Computed values

rev-vdW-DF2 predicts that the (110) surface of ZnSnSb2 (I-42d) (8.9 Å film) has an IP of 4.56 eV.

PBE+D3(BJ) predicts that Ba$_2$LaSbO$_6$(010) (C2/m, #12) (9.1 Å thick film) has an IP of 4.77 eV.

rSCAN gives a 2D slab of 3R-WS$_2$ (2 ML) (remark: doubtful) an IP of 5.44 eV. In the lab, WS2 (R3m) shows an ionisation energy of 5.74 eV (film, 1 layer).

HSEsol gives a 2D slab of SnSSe (P3m1, #156) (layer count 1) (remark: doubtful) an IP of 6.87 eV.

PBE+D3 gives a neutral S vacancy in a sheet of In2SeS (36-atom cell) (remark: doubtful) an IP of 5.73 eV.

r2SCAN+rVV10 gives a 2D slab of CdCl$_2$ (P$\bar{4}$m2, #115) (2 ML) an IP of 8.21 eV.

DFT (PBE) gives M'-type YTaO$_4$(010) (5.5 Å thick film) an IP of 7.64 eV.

DFT (PBEsol) gives Ta$_2$O$_5$(110) (Cmmm, #65) (14.9 Å thick film) an IP of 6.52 eV.

rVV10 gives a film, in (10$\bar{1}$0) orientation, of InSb (ca. 12 Å thick, outermost antimony exchanged for arsenic) an IP of 4.85 eV.

HSE06@PBE gives a 2D slab of ordered W$_{0.5}$Mo$_{0.5}$S$_2$ (Pm, #6) (2 ML) (remark: doubtful) an IP of 5.57 eV.

HSE06@PBE predicts that InAl$_2$As$_3$(11$\bar{2}$0) (P3m1, #156) (4.1 Å thick film) has an IP of 5.85 eV.

r2SCAN+rVV10 predicts that a 2D slab of Li$_4$OI$_2$ (I4/mmm, #139) (layer count 1) has an IP of 6.29 eV.